formula, symmetry, system, method, remark, result, measured
TiPt7Si5Ge3, "Pm, no. 6", -, MS2, doubtful: it includes the strain energy of another functional's geometry, ΔH_f -0.52 eV atom⁻¹, -
scandium mononitride (ScN), "Fm-3m, no. 225", uniaxial strain ∥ [111]: +1%, DFT-PBE, -, electronic DOS in a window of about ±0.2 eV centered on the Fermi energy 0.026 states/eV per atom, -
KSrCO3F, "P-6m2, no. 187", (0001) plane strained biaxially by +2%, WC, -, calculated E_g (direct) 4.120 eV, "unstrained KSrCO3F (P-6m2): optical gap = 6.36 eV (single crystal, UV transmission cut-off wavelength)"
cubic lead hafnate, "Pm-3m, no. 221", -, MACE-MPA-0 (machine-learned potential), -, G_VRH 86.55 GPa; Young's modulus E in the Hill approximation 222.4 GPa; elastic constant C11 318.5 GPa; elastic constant C12 99.31 GPa; elastic constant C44 73.88 GPa; Poisson's ratio (Voigt–Reuss–Hill average) 0.285, -